Calculated properties

W3Ta2Mo [P-3m1] by r2SCAN meta-GGA → V/N 16.4 Å³ per atom
NiNbTa [Ima2] by GGA-PBEsol → N(E) within ~0.4 eV of EF 0.984 states/eV per atom, modulus of rigidity (Hill average) 76.52 GPa, Hill-averaged Young's modulus 205.8 GPa, maximum zone-centre vibrational frequency of the computational cell 332.8 cm⁻¹, mixing enthalpy with respect to I4/mcm Ta2Ni and I4/mcm Nb2Ni 1.157 meV per atom, Poisson's ratio νH in the Hill approximation 0.345
Bi2CaS3O [Cm] by GGA-PBEsol → heat of formation -1.08 eV atom⁻¹
wurtzite BeO, ε_[0001] = -0.75%, uniaxial by r2SCAN meta-GGA → lattice parameter a 2.697 angstrom, c-axis lattice parameter 4.343 angstrom, volumetric mass density 3.035 g/cm³, mean nearest-neighbour distance 1.644 angstrom, shortest O–neighbor distance in the first coordination shell 1.644 angstrom, distance from O to its farthest first-shell neighbor 1.645 angstrom; vs experimental value: unstrained BeO (alpha, P63mc): a = 2.698, c = 4.377 Å (298 K); unstrained BeO (α, P63mc): density = 3.01 g/cm³
CaLi2Si [F-43m] by DFT-LDA → computed band gap Eg 0.32 eV
ZrY2P3 [I4/mmm] by GGA-PBEsol → C33 272.5 GPa, C44 51.63 GPa, Poisson's ratio νH in the Hill approximation 0.227, polycrystalline longitudinal sound velocity 6.457 km/s, polycrystalline shear wave velocity 3.837 km/s, Debye temperature from elastic constants 462.8 K
DyNaS2 [R-3m] by r2SCAN meta-GGA → N(E) within ~0.2 eV of EF 1.081 states/eV per atom, mean Fermi speed 0.635 10⁵ m/s, near-EF spin polarization -100 %, maximum local spin moment 4.883 μ_B
Mg3BaTe4 [P4/mmm] by r2SCAN meta-GGA → heat of formation -1.11 eV atom⁻¹
Cs2Rb3AgO2Te [Pmm2] by r2SCAN+D4 → V/N 35.9 Å³ per atom
AuPtLaAg [R3m] by DFT-LDA → computed band gap Eg 0.00 eV
CaY3Au4Li4 [Cm] by PET-MAD-S 1.6 (machine-learned potential) → heat of formation -0.55 eV atom⁻¹
monoclinic AgCNS by HSE06 hybrid DFT → V/N 19.5 Å³ per atom; vs experimental value: volume = 17.71 Å³/atom (diffraction)